DFT results

## AgCo (space group P-6m2, #187), (11-20)-oriented surface, 6.7 Å slab
PBEsol results
net spin moment: 0.82 μ_B/atom

## Pt2Si3C3Sn2 (space group P3m1, #156), substitutional B impurity at the C site (next to 1 Si), 1/12 substitution
r2SCAN results
density of electronic states g(E) within roughly 0.4 eV on either side of the Fermi level: 0.219 states/eV per atom

## CdMgTe2 (space group I-42d, #122), (110)-oriented surface, 4.6 Å slab
optB88-vdW results
E_vac − E_VBM: 5.77 eV

## Sn2Se3S, Ga substituting for Sn (next to 6 Se) in a sheet, 1 in 12
PBE results
largest local magnetic moment (spin contribution): 0.053 μ_B

## Al2LiNaO4 (space group C2221, #20)
r2SCAN results
directional harmonic mean hole mass ⟨1/mh*⟩⁻¹: 2.674 m_0
G_VRH: 46.10 GPa
isotropic Young's modulus in the Voigt–Reuss–Hill (VRH) scheme: 118.1 GPa
max. Γ phonon freq. (computed cell): 878.8 cm⁻¹
ΔE_mix vs. P41212 LiAlO2 and P41212 NaAlO2: 21.79 meV/atom
νH: 0.281

## alpha-ZrNI
LDA results
mean atomic volume: 23.0 Å^3/atom

## PdCdLi2 (space group Fm-3m, #225), substitutional Ga impurity at the Pd site, 1/8 substitution
r2SCAN results
remark: doubtful: the cell may not be fully relaxed
doped-site bond distance d_avg, averaged over the 8 nearest neighbours: 2.703 Å

## BiSI (space group Pnma, #62), (010)-oriented surface, 6.2 Å slab
HSE06@PBE results
E_vac − E_CBM: 3.79 eV
experiment: BiSI (Pnma): electron affinity 4.3 eV (film, nanostructure, UPS ionisation energy minus optical gap)

## Ti2PbSrO6 (space group I-42m, #121)
PBEsol results
remark: doubtful
directional harmonic mean hole mass ⟨1/mh*⟩⁻¹: 1.038 m_0

## Ga3Te4 (space group Fd-3m, #227)
PET-MAD-S 1.6 (machine-learned potential) results
E_form: -0.24 eV/atom

## Al3YN4 (space group Cm, #8)
LDA results
calculated electronic band gap: 2.38 eV

## CuPt-ordered GaInSb2 (space group R3m, #160), (11-20)-oriented surface, 6.7 Å slab
PBE results
E_vac − E_VBM: 4.45 eV

## LiAg3Br4 (space group C2/m)
PBE results
minimum interatomic distance: 2.821 Å

## FePt2Ni4 (space group R-3m)
SevenNet-l3i5 (machine-learned potential) results
mean atomic volume: 12.7 Å^3/atom

## CdZnSSe (space group R3m), (11-20) surface, 10.0 Å film
r2SCAN results
E_vac − E_VBM: 5.99 eV

## Pb6CdMg5O12 (space group I4mm, #107)
rVV10 results
directional harmonic mean hole mass ⟨1/mh*⟩⁻¹: 1.232 m_0

## Hg3Cd2Se2Te3 (space group Imm2, #44), (100)-oriented surface, 4.5 Å slab
PBEsol results
E_vac − E_VBM: 5.14 eV

## GeSb2Te4, Mg substituting for Sb (site 1 of 2) in a sheet, 1 in 8
r2SCAN results
a-axis lattice constant: 4.227 Å
out-of-plane distance between the outermost atoms: 11.10 Å
doped-site bond distance d_avg, averaged over the 6 nearest neighbours: 2.984 Å
ΔA_atom/A_atom: -0.813 %

## BiSnSbTe4 (space group R3m, #160), nanosheet, number of layers: 1
r²SCAN+rVV10 results
remark: doubtful
E_vac − E_VBM: 5.16 eV

## gamma-MoC (space group P-6m2, #187), (11-20)-oriented surface, 4.3 Å slab
PBEsol results
density of electronic states g(E) within roughly 0.2 eV on either side of the Fermi level: 0.633 states/eV per atom

## Ni3Pt (space group P4/mmm, #123), (110)-oriented surface, 3.7 Å slab
PBEsol results
net spin moment: 0.65 μ_B/atom

## PtCs2Cl6 (space group Fm-3m, #225), neutral Li at an interstitial site, 36 atoms/cell
PBE results
largest atomic shift in the host crystal: 0.487 Å

## AlGa2Sb3 (space group P3m1, #156), neutral Ga-on-Sb antisite defect (site 1 of 6), 36 atoms/cell
PBE+D3 results
remark: doubtful: the moment doesn't fit the electron count, so bands are partly filled on this k-mesh
M_tot per cell: 0.624 μ_B
largest local magnetic moment (spin contribution): 0.107 μ_B

## Ga2SeS (space group R3m, #160), nanosheet, number of layers: 1
r²SCAN+D3(BJ) results
remark: doubtful
E_vac − E_CBM: 3.61 eV

## In4AlP3As2 (space group R3m), (11-20) surface, 6.2 Å film
r²SCAN+rVV10 results
E_vac − E_CBM: 4.65 eV

## Ti2SrBaO6 (space group P4mm, #99), neutral O vacancy (site 1 of 4), 30 atoms/cell
PBEsol results
mean radial shift ⟨Δr⟩ of the defect's first neighbours (negative if inward): 0.142 Å
largest atomic shift in the host crystal: 0.172 Å

## NbSe2 (space group R-3m), sheet, 4 layers
PBE+D3(BJ) results
density of electronic states g(E) within roughly 0.2 eV on either side of the Fermi level: 0.591 states/eV per atom

## GaAl5In2As5N3 (space group Pm, #6)
r2SCAN results
density of electronic states g(E) within roughly 0.4 eV on either side of the Fermi level: 0.052 states/eV per atom
ΔE_mix vs. Pm In2Ga6As5N3 and Pm In2Al6As5N3: -1.018 meV/atom

## InAuPdPt (space group Pmm2, #25), (110)-oriented surface, 4.8 Å slab
PBE results
E_surf: 0.88 J m-2

## CoMg2 (space group P6222, #180)
RPBE results
remark: doubtful: it includes the strain energy of another functional's geometry
E_form: 0.05 eV/atom

## W2MoS3Se3, nanosheet
PBEsol results
average nearest-neighbor distance ⟨dNN⟩: 2.438 Å
out-of-plane distance between the outermost atoms: 3.235 Å
a-axis lattice constant: 5.554 Å
mean W–neighbor distance (6 nearest neighbors): 2.459 Å
mean Mo–neighbor distance (6 nearest neighbors): 2.459 Å

## Zn2Mg2Si4P5N3 (space group P1, #1)
PBE results
E_form: -0.49 eV/atom